Crystal  Space group  System  Method  Result  observed
InNaSe$_{2}$  No. 122  -  HSE  net magnetic moment μ 0.00 μB per atom  -
AtBaH  No. 129  -  a fit to the RPA's screening (on r2SCAN's bands)  inverse screening length 1.19 Å⁻¹  -
Li2MgGeO4  P2/c  -  r²SCAN  bulk modulus B 129 GPa  -
CrF$_{6}$MgRb$_{2}$  No. 139  -  r2SCAN+U  mass density 4.18 g/cc; decomposition energy ΔE$_{d}$ (compound minus competing phases) 17 meV/atom  -
spinel Cl$_{4}$Li$_{2}$Mn  -  -  r2SCAN+U  net magnetic moment μ 0.00 μB per atom  -
KNaO$_{4}$S  No. 40  -  HSE  E$_{form}$ -1.89 eV atom⁻¹  -
LuOCl  Pmmn  -  HSE06+D3  computed minimum vertical gap between the valence and conduction bands 6.68 eV; mass density 6.21 g/cc; decomposition energy ΔE$_{d}$ (compound minus competing phases) 72 meV/atom  -
F$_{5}$Rb$_{2}$V  No. 123  -  r2SCAN+U  E$_{form}$ -3.19 eV atom⁻¹  -
cubic perovskite SrCoO3  Pm-3m  -  r²SCAN  mass density 5.92 g/cc; cohesive energy 4.95 eV atom⁻¹; DOS(E$_{F}$) 0.54 per eV per atom  density 5.605 g/cm³ (perovskite, from unit-cell volume)
Cu$_{2}$LiO$_{2}$  No. 65  -  r²SCAN  E$_{form}$ -1.08 eV atom⁻¹  Cu2LiO2 (Pnma): formation enthalpy -555.8 kJ/mol (powder, 298 K, HCl solution calorimetry at room temperature)
1T-NbSe$_{2}$  -  -  r2SCAN+rVV10  net magnetic moment μ 0.00 μB per atom  -
AgSbSn$_{3}$Te$_{5}$  No. 160  -  HSE  computed electronic band gap 0.23 eV  -
NiSbZr  No. 62  -  the learned potential PET-OMATPES (at r2SCAN's structures)  MLIP formation energy -0.696 eV atom⁻¹; energy above the convex hull of other compositions from a machine-learning potential 18 meV/atom; MLIP pressure at the DFT cell 0.0 GPa  -
Co$_{2}$NiO$_{5}$Ti  No. 1  -  r2SCAN+U  largest local moment 2.54 Bohr magnetons; saturation magnetization 0.75 T; energy by which FM order is favored over the best competing order -27 meV per magnetic atom  -
Hf$_{2}$MoRe$_{3}$  No. 38  -  r²SCAN  mass density 16.18 g/cc; decomposition energy ΔE$_{d}$ (compound minus competing phases) 6 meV/atom; cohesive energy 7.21 eV atom⁻¹; DOS(E$_{F}$) 0.88 per eV per atom  -
Sb2Te3  C2/m  -  r2SCAN+D4  average volume per atom 33.8 Å3/atom  Sb2Te3 (R-3m): volume 31.24 Å³/atom (diffraction)
BaHgSi  No. 194  -  r2SCAN+rVV10  E$_{form}$ -0.51 eV atom⁻¹  -
GaH$_{2}$Rb  No. 62  -  DD-RSH-CAM with spin-orbit coupling  computed electronic band gap 2.71 eV  -
AsMnTi  No. 189  -  r²SCAN  largest local moment 3.03 Bohr magnetons; abs((N_↑ − N_↓)/(N_↑ + N_↓)) at E$_{F}$ 7 %  -
CsLu$_{5}$Se$_{8}$  No. 12  -  r2SCAN+rVV10  average volume per atom 28.4 Å3/atom  -
tetragonal U2N2Te  I4/mmm, #139  -  r2SCAN+rVV10  largest local moment 1.58 Bohr magnetons  -
F$_{6}$HgNiRb$_{2}$  No. 225  -  r2SCAN+U  average volume per atom 15.8 Å3/atom  -
Ba$_{2}$CrO$_{6}$Ru  No. 166  -  r2SCAN+U  largest local moment 2.27 Bohr magnetons; saturation magnetization 0.00 T; energy by which FM order is favored over the best competing order -272 meV per magnetic atom  -
SnP2Se6  R3  -  an optimally tuned hybrid with spin-orbit coupling  computed electronic band gap 1.56 eV  -
F$_{12}$Fe$_{3}$K$_{4}$  No. 166  -  HSE  computed electronic band gap 2.26 eV  -
Li$_{2}$PtSb  No. 216  -  r²SCAN  net magnetic moment μ 0.00 μB per atom  -
FeLaLi$_{3}$N$_{3}$  No. 148  -  r2SCAN+rVV10  largest local moment 2.78 Bohr magnetons; saturation magnetization 0.00 T; energy by which FM order is favored over the best competing order -19 meV per magnetic atom  -
Cl$_{5}$Mn$_{2}$Rb$_{9}$Se$_{4}$  No. 139  -  r2SCAN+rVV10  E$_{form}$ -1.74 eV atom⁻¹  -
BMn$_{2}$  No. 140  non-spin-polarized  GGA-PBE  rigidity modulus 178 GPa; Young's modulus (Y) 451 GPa  -
N$_{2}$OSmTa  No. 19  -  GGA-PBE  mass density 9.62 g/cc  -
O$_{9}$Ti$_{7}$  No. 12  -  r2SCAN+U  mass density 4.56 g/cc; decomposition energy ΔE$_{d}$ (compound minus competing phases) 45 meV/atom; DOS(E$_{F}$) 0.20 per eV per atom  -
AgAu$_{2}$O$_{4}$Rh  No. 12  -  GGA-PBEsol  E$_{form}$ -0.34 eV atom⁻¹  -